Simulation summary

RhAuPb4 (100) (I422, #97), 14.2 Å thick by GGA-PBEsol (remark: doubtful: it includes the strain energy of another functional's geometry) → specific surface energy 0.54 J/m2
orthorhombic indium monosulfide (001) (Pnnm, #58), 7.9 Å thick by GGA-PBEsol → theoretical VBM–CBM gap 1.24 eV; vs experimental value: bulk InS (Pnnm): band gap = 1.9 eV (single crystal, 300 K, optical measurements)
ScInGa2Al4P8 (Pm, #6) by DFT-LDA (remark: doubtful: it includes the strain energy of another functional's geometry) → ΔE_mix vs. Pm InGaAl2P4 and Pm ScGaAl2P4 -0.171 meV atom⁻¹
ordered Zn0.5Cd0.5S (Cm, #8) by HSE06@PBE → theoretical VBM–CBM gap 2.56 eV
ordered Hg0.5Zn0.5Se (11-20) (P3m1, #156), 8.3 Å thick by r²SCAN → VBM depth below vacuum 5.90 eV
ZnAl2Se2Te2 (C2, #5) by rSCAN (remark: doubtful: it includes the strain energy of another functional's geometry) → ΔH_f -0.77 eV/atom
MgAu2Al (10-10) (P63/mmc, #194), 11.5 Å thick by GGA-PBE → specific surface energy 1.27 J/m2
SrHfZn2 (110) (P4/mmm, #123), 9.8 Å thick by GGA-PBE → mean nearest-neighbour (NN) spacing 2.902 angstrom, slab thickness between the outermost nuclei 8.914 angstrom, shortest interatomic distance 2.722 angstrom
ordered Hf0.5Zr0.5O2 (010) (Pmmn, #59), 7.1 Å thick by revPBE (remark: doubtful: it includes the strain energy of another functional's geometry) → specific surface energy 0.74 J/m2
vacancy-ordered double perovskite rubidium hexachlorozirconate by GGA-PBEsol → atomic volume 28.8 A^3/atom; vs experimental value: volume = 29.29 Å³/atom (diffraction)
beta-manganese dioxide (P42/mnm, #136) by GGA-PBEsol → density of electronic states g(E) within roughly 0.4 eV on either side of the Fermi level 0.267 states/eV per atom, maximum local spin moment 2.135 μB; vs experimental value: ordered moment = 2.34 μB (for Mn)
WSiGe (010) (Pmmn, #59), 12.1 Å thick by PET-MAD-S 1.6 (machine-learned potential) → specific surface energy 1.66 J/m2